First-principles data

formula; space group; system; theory; result; lab value
chalcopyrite CuS₂Tl; I4̄2d; neutral Tl on the S site, 32-atom cell; PBEsol+D3; calculated gap between filled and empty levels 0.000 eV; -
cubic AuHoPb; F4̄3m; (1 1 0) facet, 4.8 Å film; DFT-PBEsol; work function 3.64 eV; -
orthorhombic Co₂MnNi₅; Fmm2; -; DFT-PBEsol; "density of states within about 0.4 eV of the Fermi level 1.157 states/eV per atom; spin polarisation near the Fermi level -46.22 %; largest spin moment on one atom 3.110 μB"; -
hexagonal AgGdGe; P6̄2m; -; DFT-PBEsol; volume 20.3 Å³ per atom; volume = 20.92 Å³/atom (diffraction)
tetragonal Ag₂GeSi₃Zr₂; P4̄m2; -; DFT-r2SCAN; "density 6.667 g/cm³; mean distance to the nearest neighbour 2.710 Å; mean distance from Ge to its 8 nearest neighbours 2.780 Å; mean distance from Si to its 8 nearest neighbours 2.750 Å"; -
rhombohedral Fe₈LaNiY₂; R3m; -; DFT-r2SCAN; energy of formation 0.02 eV per atom; -
triclinic AgCr₂H₄O₁₀Sc; P1̄; neutral H self-interstitial, 36-atom cell; AM05; net spin moment of the cell 1 μB; -
Ta4W5; I4/mmm; -; DFT-PBEsol; volume 16.4 Å³ per atom; -